Computed values

Task: estimate the PBEsol+D3(BJ) result for a freestanding sheet of InGa₅Se₃S₃ (remark: doubtful).
Answer: electron affinity 3.85 eV

Task: estimate the rev-vdW-DF2 result for a neutral S_Sn center in 1T-SnS₂ (under +1% of biaxial strain in the (0001) plane, 27-atom cell, Sn-rich) (remark: doubtful: it includes the strain energy of another functional's geometry).
Answer: formation energy E_f 3.59 eV

Q: What does LDA give for a Ba_K center in KCl (space group Pm-3m, No. 221) (1 in 16)?
A: The substitutional energy is 1.13 eV.

Q: What does PET-OMat-S (machine-learned potential) give for In₃PAs₂ (space group P3m1, No. 156)?
A: The volume is 28.6 Å3/atom.

Task: estimate the LDA result for a freestanding sheet of 1T'-MoTe₂ (3 layers).
Answer: work function φ 4.71 eV
In the lab, MoTe2 (1T' (monoclinic), P21/m) shows a work function of 4.5 eV (film, UPS).

Q: What does GGA-PBEsol give for the (001) surface of NiAl2 (space group Immm) (12.0 Å film)?
A: The density of states N(E) averaged over approximately EF ± 0.2 eV is 0.495 states/eV per atom.

Q: What does RPBE give for SnGe₂N₄ (space group P2₁/m, No. 11) (remark: doubtful: it includes the strain energy of another functional's geometry)?
A: The energy of mixing ΔE_mix (reference states: Sn₃N₄ and Ge₃N₄, both in space group P63/m) is 31.61 meV/atom.

Task: estimate the RPBE result for a (0001)-oriented surface of Ag₃Cd (space group P6₃/mmc, No. 194) (7.2 Å film) (remark: doubtful: it includes the strain energy of another functional's geometry).
Answer: E_surf 0.41 J m-2

Q: What does GGA-PBEsol give for a (001)-oriented surface of rutile GeO₂ (space group P4₂/mnm, No. 136) (5.8 Å film)?
A: The electron affinity is 6.00 eV.

Task: estimate the LDA result for an As_Si center in ordered TiSi₀.₅Ge₀.₅ (space group C2/m, No. 12) (14.3% As).
Answer: density of states N(E) averaged over approximately EF ± 0.4 eV 0.622 states/eV per atom

Q: What does r2SCAN+rVV10 give for the (001) surface of MgPb (space group C2/m) (5.4 Å film)?
A: The work function φ is 4.05 eV.

Q: What does LDA give for ordered In₀.₅Ga₀.₅Te₀.₅Se₀.₂₅S₀.₂₅ (space group Cm, No. 8)?
A: The calculated energy gap is 0.27 eV.